First-principles data

Co<sub>5</sub>IrNb<sub>2</sub> [Amm2] by MACE-MPA-0 (machine-learned potential) → bulk modulus 255 GPa
In2SeS, sheet by PBE+D3(BJ) (remark: doubtful) → ionization energy 6.12 eV
NaCl-type silver chloride, initial structure: rock salt by SevenNet-l3i5 (machine-learned potential) → volume 22.2 Å³/atom; vs observed: volume 21.33 Å³/atom (diffraction)
RbAu3Se2 [P-3m1], +3.6% biaxial strain in the (0001) plane, other dimensions held by PBEsol → lowest optical phonon at the zone centre (negative if imaginary) 26.29 cm⁻¹, mean electronic relative permittivity 6.308, long-wavelength refractive index (mean over directions) 2.512
TlMnCu<sub>2</sub>F<sub>7</sub> [C2/c] by PBE+U → net moment 0.00 μB/atom
Ga<sub>3</sub>InN<sub>3</sub>As [Cm] by GFN1-xTB (tight binding) → lowest optical phonon at the zone centre (negative if imaginary) 45.99 cm⁻¹
FeCoB2 [I-4m2], +2% uniaxial strain along [100] by PBEsol → lattice constant c 14.52 Å, density 7.291 g/cm³, mean distance to the nearest neighbour 1.941 Å, shortest distance from B to its first shell of neighbours 1.788 Å, longest distance from B to its first shell of neighbours 1.812 Å, mean transverse strain -0.609 %
InGa2N3 [R3] by PBE+D3(BJ) → calculated smallest direct gap 0.862 eV
Li2W2O7 [P-1], -1% biaxial strain in the (001) plane by r²SCAN → energy relative to the unstrained cell 1.297 meV/atom, mean in-plane stress, positive in tension -1.259 GPa
Si2C [P3m1] by PBE → density of states within about 0.4 eV of the Fermi level 0.151 states/eV per atom
CuAu-ordered GaAlAs2 [P-4m2] by PBEsol → energy of formation -0.37 eV/atom
NiPdPt<sub>2</sub>Co<sub>2</sub> [C2/m], at 6 GPa by PBE → lattice constant a 8.202 Å, lattice constant b 3.782 Å, lattice constant c 5.251 Å, density 14.31 g/cm³, mean distance to the nearest neighbour 2.608 Å, shortest distance from Ni to its first shell of neighbours 2.625 Å
PdPtRb<sub>4</sub>F<sub>12</sub> [R-3m], at 1.5 GPa by PBE → volume 17.5 Å³/atom
SnTiS<sub>4</sub>, sheet by revPBE → ionization energy 6.36 eV
ordered Zn<sub>0.5</sub>Hg<sub>0.5</sub>S [P3m1] by PBEsol → lowest optical phonon at the zone centre (negative if imaginary) 39.72 cm⁻¹
rocksalt aluminum arsenide [Fm-3m] by PBEsol → volume 18.1 Å³/atom; vs observed: AlAs (F-43m): volume 22.67 Å³/atom (diffraction)
ordered TlCl<sub>0.5</sub>I<sub>0.5</sub> [Amm2] by PBEsol → hole mass (harmonic mean over directions) 0.332 m_e
InAuSb2 [R3m] by PBE+D3(BJ) → calculated band gap 0.00 eV
PtMgO<sub>2</sub> [R-3m], under uniaxial strain of +2% in the [11-20] direction by PBE → lattice constant c 18.34 Å, density 8.882 g/cm³, mean distance to the nearest neighbour 1.965 Å, shortest distance from Pt to its first shell of neighbours 1.939 Å, longest distance from Pt to its first shell of neighbours 1.939 Å, mean transverse strain -0.572 %
ordered Si<sub>0.5</sub>Ge<sub>0.5</sub> [Imm2], -1.5% (001) biaxial strain by PBEsol → lattice constant a 3.858 Å, lattice constant b 6.672 Å, lattice constant c 6.857 Å, density 3.791 g/cm³, mean distance to the nearest neighbour 2.359 Å, shortest distance from Si to its first shell of neighbours 2.351 Å
Ge<sub>2</sub>VBiS<sub>5</sub> [P3m1] by rVV10 → largest spin moment on one atom 1.822 μB
Co<sub>2</sub>PtMn [P4mm] by optB88-vdW → net moment 1.66 μB/atom
ScMg2Se3F [P-6m2], -3% biaxial strain in the (0001) plane by rSCAN → volume 17.5 Å³/atom
Cd<sub>3</sub>Nb [Pm-3m] by r²SCAN → density of states within about 0.2 eV of the Fermi level 0.409 states/eV per atom, mean Fermi velocity 4.966 10⁵ m/s, shear modulus (Hill average) 52.57 GPa, Young's modulus (Hill average) 135.4 GPa, elastic constant C11 155.2 GPa, elastic constant C12 82.15 GPa